Computed values

With HSE06@PBE, we obtain for the tungsten molybdenum oxide WMoO6 (#85) a computed smallest valence-to-conduction band gap at the same k-point of 2.157 eV.
Calculations on CdZnO2 (P3m1) with DFT (PBE) (remark: doubtful: the gap is so narrow that the bands may be crossed or inverted) yield a computed smallest valence-to-conduction band gap at the same k-point of 0.029 eV.
Calculations on the yttrium scandium indium nitride Y2ScInN4 (#10) (ε_biax = -2.4% in the (001) plane) with GW (G₀W₀@PBE) yield a computed smallest valence-to-conduction band gap at the same k-point of 1.294 eV.
With r2SCANh, we obtain for the scandium indium nitride Sc2InN3 (#164) (at a pressure of 4.5 GPa) a computed smallest valence-to-conduction band gap at the same k-point of 3.262 eV.
Calculations on the lithium niobium oxide LiNbO3 (#38) with GW (G₀W₀@PBE) yield a computed smallest valence-to-conduction band gap at the same k-point of 4.935 eV. Measurements on LiNbO3 (R3c) find a smallest direct gap of 4.3 eV (single crystal, 298 K, direct transition).
With GW (G₀W₀@PBE), we obtain for B2NP (#160) a computed smallest valence-to-conduction band gap at the same k-point of 2.378 eV.
Calculations on Cs3SbAsBr9 (#156) (using the Cs3SbAsI9 cell parameters) with HSE06@PBE yield a computed smallest valence-to-conduction band gap at the same k-point of 3.009 eV.
Calculations on GeSiO4 (#65) ((001) biaxial strain, ε_∥ = +2%, ε_⊥ = 0) with GW (G₀W₀@PBE) yield a computed smallest valence-to-conduction band gap at the same k-point of 4.806 eV.
With DFT (PBE), we obtain for the rubidium tin iodide Rb2SnI6 (#225) (ε_biax = -1.2% in the (001) plane) (remark: doubtful: the gap is so narrow that the bands may be crossed or inverted) a computed smallest valence-to-conduction band gap at the same k-point of 0.052 eV.
Calculations on Al2BP3 (#156) with HSE06@PBE yield a computed smallest valence-to-conduction band gap at the same k-point of 1.829 eV.
Calculations on scheelite SrWO4 (I41/a) (-3% biaxial strain in the (001) plane) with HSE06@PBE yield a computed smallest valence-to-conduction band gap at the same k-point of 6.331 eV.
With HSE06@PBE, we obtain for α-MgCl2 (R-3m) (at 2 GPa) a computed smallest valence-to-conduction band gap at the same k-point of 7.027 eV. As measured, MgCl2 (R-3m) at ambient pressure has a band gap of 7.5 eV (estimated from Cl K X-ray emission and absorption spectra).
With DFT (PBE), we obtain for a sheet of Mg2H2O3 a computed smallest valence-to-conduction band gap at the same k-point of 2.729 eV.
With DFT-LDA, we obtain for ZnNaHCl2 (#47) (at a pressure of 5 GPa) a computed smallest valence-to-conduction band gap at the same k-point of 3.270 eV.
Calculations on Mg2STe (P3m1) (-1.2% biaxial strain in the (11-20) plane) with PBEsol0 yield a computed smallest valence-to-conduction band gap at the same k-point of 2.910 eV.
With r2SCAN meta-GGA, we obtain for cubic perovskite ZrSrO3 a computed smallest valence-to-conduction band gap at the same k-point of 4.199 eV.
With HSE06 hybrid DFT, we obtain for a sheet of Sb2Se3 a computed smallest valence-to-conduction band gap at the same k-point of 1.247 eV.
Calculations on the zinc cadmium telluride ZnCdTe2 (#115) (at a pressure of 3 GPa) with HSE06@PBE yield a computed smallest valence-to-conduction band gap at the same k-point of 1.825 eV.
With HSE06@PBE, we obtain for the hafnium zirconium oxide HfZrO4 (#11) a computed smallest valence-to-conduction band gap at the same k-point of 6.310 eV.
With DFT (PBE), we obtain for MgZnO2 (P-4m2) a computed smallest valence-to-conduction band gap at the same k-point of 2.153 eV. When MgZnO2 (alloy, P63mc) is measured, the band gap is 4.5 eV (film).
With HSE06 hybrid DFT, we obtain for a sheet of ScSbS3 a computed smallest valence-to-conduction band gap at the same k-point of 2.152 eV.
With HSE06 hybrid DFT, we obtain for raspite-type WPbO4 (ε_[100] = +0.5%, uniaxial) a computed smallest valence-to-conduction band gap at the same k-point of 3.664 eV. Experiment gives unstrained WPbO4 (P21/c) an optical gap of 3.75 eV (6 K, exciton band from reflectance with Kramers-Kronig analysis).
Calculations on Sc3GaAlN5 (R3m) (on the lattice of Sc3InAlN5) with DFT-LDA yield a computed smallest valence-to-conduction band gap at the same k-point of 1.471 eV.
Calculations on GeSi3O8 (#12) (ε_biax = +0.75% in the (100) plane) with HSE06@PBE yield a computed smallest valence-to-conduction band gap at the same k-point of 5.763 eV.
With DFT (PBE), we obtain for Pb8SeTe7 (C2/m) a computed smallest valence-to-conduction band gap at the same k-point of 0.769 eV.
With HSE06@PBE, we obtain for the magnesium sulfide MgS (#186) ((0001) biaxial strain, ε_∥ = +2.4%, ε_⊥ = 0) a computed smallest valence-to-conduction band gap at the same k-point of 4.293 eV.
With DFT (PBE), we obtain for Pb5Zr3Ti2O15 (R3m) a computed smallest valence-to-conduction band gap at the same k-point of 2.724 eV.
Calculations on Ga2TeSe (#164) with r2SCAN+D4 yield a computed smallest valence-to-conduction band gap at the same k-point of 0.966 eV. When GaTe0.5Se0.5 (alloy, monoclinic, C2/m) is measured, the band gap is 1.8 eV (nanostructure, photoluminescence).
With DFT (PBEsol), we obtain for AlIn3P4 (P-43m) a computed smallest valence-to-conduction band gap at the same k-point of 1.195 eV. Experiment gives AlIn3P4 (alloy, P63mc) a band gap of 2.05 eV (nanostructure, 300 K, cathodoluminescence).
With GFN1-xTB (tight binding), we obtain for AgCu2I3 (I-4m2) a computed smallest valence-to-conduction band gap at the same k-point of 2.575 eV.
Calculations on a sheet of Al4TeSe2S with PBE+D3(BJ) yield a computed smallest valence-to-conduction band gap at the same k-point of 1.664 eV.
With HSE06@PBE, we obtain for the sodium lithium tantalum oxide NaLiTa2O4 (#164) (ε_biax = +0.8% in the (0001) plane) a computed smallest valence-to-conduction band gap at the same k-point of 2.252 eV.